[MGGAC] Ga3 P2 Sb1 (space group Cm), on the lattice of Ga3As2Sb: theoretical band gap = 0.70 eV [measured: Ga3 P2 Sb1 (alloy, F-43m): band gap = 1.65 eV (film)]
[r2SCAN] Sc2RuIn intermetallic (space group P4/mmm), at 1.5 GPa: density of states within about 0.2 eV of the Fermi level = 0.312 states/eV per atom, mean Fermi velocity = 6.053 10⁵ m/s
[PET-OMat-S (machine-learned potential)] Sc2AlHg intermetallic (space group Fm-3m): lowest optical phonon at the zone centre (negative if imaginary) = 108.1 cm⁻¹
[PBEsol] titanium aluminum carbide Ti2AlC (space group R3m): formation energy = -0.75 eV/atom
[BLYP] Co10TiAl (space group Imm2) (remark: doubtful: it includes the strain energy of another functional's geometry): formation energy = -0.10 eV/atom
[HSE06] NiCuSn2 intermetallic (space group P-3m1): density of states within about 0.4 eV of the Fermi level = 0.329 states/eV per atom
[r2SCAN] zirconium molybdenum silicide ZrMoSi (space group Pnma) (remark: without LO-TO splitting): highest zone-center phonon = 401 cm-1
[r2SCAN+SOC] Al1 Ga2 Ir2 Ni1 Ti3 (space group Amm2): volume = 14.6 Å³/atom
[PET-OMat-S (machine-learned potential)] Sn2AsS (space group R-3m), -1.2% uniaxial strain along [11-20]: volume = 24.3 Å³/atom
[r2SCAN] Br1 I2 Li3 (space group Imm2): mean electronic relative permittivity = 2.931, long-wavelength refractive index (mean over directions) = 1.712
[HSE06] ordered CuIn0.5Ga0.5S2 (space group I-4), -0.75% uniaxial strain along [110] (remark: without LO-TO splitting): highest zone-center phonon = 345 cm-1
[HSE06] inverse perovskite Sc3InN, -3.6% uniaxial strain along [110], other dimensions held: lowest optical phonon at the zone centre (negative if imaginary) = 157.3 cm⁻¹
[WC] silver aluminum sulfide (space group P3m1), -3% biaxial strain in the (0001) plane: energy relative to the unstrained cell = 16.57 meV/atom, mean in-plane stress, positive in tension = -5.178 GPa
[r2SCAN] SrHg3Ga intermetallic (space group I4mm): lowest optical phonon at the zone centre (negative if imaginary) = 23.06 cm⁻¹
[PBEsol] Cs1 La1 Se1 Te1 (space group R3m): lowest optical phonon at the zone centre (negative if imaginary) = 51.60 cm⁻¹, mean electronic relative permittivity = 5.987, long-wavelength refractive index (mean over directions) = 2.447, birefringence (extraordinary less ordinary index) = -0.302
[PBEsol] ordered Al0.5Ga0.5P0.375As0.5Sb0.125 (space group Pm): formation energy = -0.36 eV/atom
[r2SCAN] Al4 N1 P3 (space group Amm2), on the lattice of Ga4NP3 (remark: doubtful: the gap is so narrow that the bands may be crossed or inverted): theoretical band gap = 0.12 eV
[r2SCAN] Ir5Au intermetallic (space group P4/mmm): density = 21.74 g/cm³, mean distance to the nearest neighbour = 2.688 Å, lattice constant a = 2.739 Å, lattice constant c = 11.79 Å, mean distance from the Ir site to its 12 nearest neighbours = 2.737 Å
[LDA] anti-CdI2-type dititanium oxide (space group P-3m1): density of states within about 0.2 eV of the Fermi level = 0.364 states/eV per atom, mean Fermi velocity = 3.608 10⁵ m/s
[vdW-DF-C09] ordered In0.2Al0.8P0.8Sb0.2 (space group R3m) (remark: doubtful: it includes the strain energy of another functional's geometry): formation energy = -0.37 eV/atom
[QSGW] N3Cl (space group Cmc21): theoretical smallest direct gap = 6.989 eV
[optB88-vdW] scandium nitride Sc4N3 (space group Pm-3m): density of states within about 0.2 eV of the Fermi level = 0.494 states/eV per atom
[vdW-DF2] Ag1 O2 Sb1 (space group C2/c): formation energy = -1.08 eV/atom
[PBEsol+U+SOC] lithium manganese tin selenide Li2MnSnSe4 (space group I-4): electron effective mass = 0.30 m_e